Simulation summary

cubic perovskite lead metagermanate, +2% uniaxial strain along [001] / GGA-PBEsol (remark: doubtful) / applied uniaxial stress (σ > 0 for tension) 3.739 GPa
MoReS4 (Pm), +1% uniaxial strain along [100] / PBE+D3(BJ) / average volume per atom 17.1 A^3/atom
TiSSe, sheet / RPBE / WF 5.35 eV
trigonal Ga5InN6 (#156), -1% biaxial strain in the (0001) plane / r²SCAN / calculated energy gap 1.16 eV
rhombohedral CaSeTeZn (#160) / GGA-PBEsol / unit-cell parameter a 4.102 Å / c-axis length 20.13 Å / ρ_calc 5.299 g cm⁻³ / mean nearest-neighbour distance 2.811 Å / min. Zn–1NN distance 2.778 Å / first-shell Zn bond distance (max.) 2.807 Å
monoclinic ordered Mg0.2Zn0.8O (#12), +0.75% uniaxial strain along [001] / r²SCAN / unit-cell parameter a 9.981 Å / unit-cell parameter b 3.006 Å / c-axis length 7.425 Å / ρ_calc 6.282 g cm⁻³ / mean nearest-neighbour distance 2.118 Å / min. O–1NN distance 2.108 Å
tetragonal Ba2BiO6Ta (#123) / MACE-MPA-0 (machine-learned potential) / average volume per atom 16.4 A^3/atom
NaCl-type barium sulfide, +1.5% biaxial strain in the (001) plane, other dimensions held / GW (G₀W₀@LDA) / calculated energy gap 3.59 eV [observed: unstrained BaS (Fm-3m): band gap = 3.88 eV]
Ti3Ta2Nb3C4 (P3m1), +3.6% biaxial strain in the (0001) plane / AM05 / calculated energy gap 0.00 eV
rhombohedral AlGaNSb (#160) / LDA / heat of formation -0.31 eV atom⁻¹
tetragonal GaNbO6Sr2 (#123) / GGA-PBE / electron effective mass 0.40 mₑ
CoNiSi2 (P4/mmm), -3.6% biaxial strain in the (100) plane, other dimensions held / GGA-PBEsol / calculated energy gap 0.00 eV
TaNbCN (Pmm2) / GGA-PBEsol / heat of formation -0.84 eV atom⁻¹
Au3Ag3Sn2 (Pmm2), at 5 GPa / revPBE / average volume per atom 19.6 A^3/atom
trigonal ordered Na0.5Li0.5Se (#156) / GGA-PBEsol / average volume per atom 21.9 A^3/atom
trigonal CNbP2Ti2 (#156) / revTPSS / mean density of states in a window of roughly ±0.2 eV centred on EF 0.585 states/eV per atom